rhombohedral Co1 O6 Ru1 V2 in R3
functional: DFT (PBEsol)
remark: doubtful
V/N: 9.4 A^3/atom

rhombohedral ordered Ga0.5Al1.5O3 in R-3, ε_[0001] = -1.5%, uniaxial
functional: PBE0@PBE
computed E_g (direct): 7.544 eV
experiment: Ga0.5Al1.5O3 (alloy, R-3c): band gap 7.88 eV (film, XPS energy-loss onset)